DFT results

With Stillinger-Weber (force field), we obtain for ZnCdSSe (Cm) ((010) in-plane biaxial strain of -1.5%) an E(ε) − E(0) of 4.419 meV/atom and a ⟨σ_∥⟩ (tension positive) of -2.005 GPa.
Calculations on tungsten molybdenum oxide (WMoO6) (P4mm) ((001) in-plane biaxial strain of +1.5%) with PET-MAD-S 1.6 (machine-learned potential) yield a lowest q = 0 optical phonon frequency ν_opt (minus sign if imaginary) of -250.4 cm^-1.
With DFT (PBE), we obtain for silver copper manganese antimonide (AgCuMn2Sb2) (P-4m2) ((001) in-plane biaxial strain of -0.75%) a near-Fermi-level density of states (DOS, window half-width ≈ 0.2 eV) of 0.470 states/eV per atom and a maximum site-projected spin moment of 3.790 Bohr magnetons.
With r2SCAN meta-GGA, we obtain for IrSb3 (Im-3) (-0.8% uniaxial strain along [111]) an E(ε) − E(0) of 0.776 meV/atom and a stress along the uniaxial loading direction (positive for tension) of -1.225 GPa.
With LDA+U, we obtain for calcium magnesium zinc arsenide (CaMgZn4As4) (P2/m) a calculated bandgap of 0.2 eV.
With rVV10, we obtain for AlBN2 (Amm2) (under 0.5 GPa pressure) a lattice parameter along the a axis of 6.476 Å, a b of 2.787 Å, a c of 15.01 Å, a density ρ of 2.421 g/cc, a mean distance to the closest neighbouring atom of 1.563 Å and a shortest N–neighbor distance in the first coordination shell of 1.387 Å.
With DFT-LDA, we obtain for a two-dimensional structure of molybdenum telluride (MoTe2) (biaxially strained in plane by +0.5%) an ionization potential (IP) of 5.1 eV.
Calculations on CdHgS2 (P3m1) with DFT (PBE) yield a volume per atom of 27 Å³ per atom.
With PW91, we obtain for a two-dimensional structure of GeSb2Te4 (remark: doubtful) an electron affinity (EA) of 4.2 eV.
Calculations on dhcp Cu with r2SCAN meta-GGA yield a near-Fermi-level density of states (DOS, window half-width ≈ 0.2 eV) of 0.292 states/eV per atom and an average electron speed at the Fermi level of 10.31 10⁵ m/s.
With PET-OMAD-S (machine-learned potential), we obtain for the Au-Ag-Sn compound AuAgSn (R3m) (remark: without LO-TO splitting) a highest phonon wavenumber at q = 0 (without LO–TO splitting) of 163 cm^-1.
With PBE0, we obtain for 3R-MoS2 (R3m) a calculated minimum direct energy gap of 2.999 eV.
Calculations on strontium cadmium zinc arsenide (SrCdZnAs2) (P3m1) ((0001) in-plane biaxial strain of +3%) with r²SCAN+D4 yield a lowest q = 0 optical phonon frequency ν_opt (minus sign if imaginary) of 62.92 cm^-1.
With DFT (PBEsol), we obtain for chernovite-(Y) (YAsO4) a heat of formation of -2.5 eV/atom.
With DFT (PBE), we obtain for rock-salt RbH (Fm-3m) a volume per atom of 28 Å³ per atom. Measurements on it find a volume of 27.35 Å³/atom (298 K, diffraction).
With DFT (PBEsol), we obtain for TiTaCoAl3 (Amm2) a volume per atom of 15 Å³ per atom.
With r2SCAN meta-GGA, we obtain for zirconium tungsten molybdenum nitride (ZrWMo2N4) (P2/m) (under 1.5 GPa pressure) a lattice parameter along the a axis of 4.991 Å, a b of 2.920 Å, a c of 5.769 Å, a density ρ of 10.33 g/cc, a mean distance to the closest neighbouring atom of 2.180 Å and a shortest Mo–neighbor distance in the first coordination shell of 2.189 Å.
Calculations on Li2AgP (P63/mmc) (at 4.5 GPa) with TPSS yield a near-Fermi-level density of states (DOS, window half-width ≈ 0.2 eV) of 0.075 states/eV per atom.
With LDA+U, we obtain for Sr2TiSnO6 (I4/m) (on the lattice of Sr2ZrSnO6) an electron band mass of 0.50 m_0.
With PBE+SOC, we obtain for lead titanium oxide (PbTiO3) (P4mm) a calculated minimum direct energy gap of 1.886 eV.
Calculations on BiSbSTe2 (Pm) ((001) in-plane biaxial strain of +0.75%) with DFT (PBE) yield a calculated minimum direct energy gap of 0.294 eV.
Calculations on HfSSe (P3m1) with PBE0 yield a calculated minimum direct energy gap of 3.165 eV.
Calculations on GaAl5As6 (P3m1) with HSE06@PBE yield a calculated bandgap of 2.0 eV.
With vdW-DF-cx, we obtain for Zn4SSe2Te (Pmm2) (-1% uniaxial deformation along [100]) a volume per atom of 23 Å³ per atom.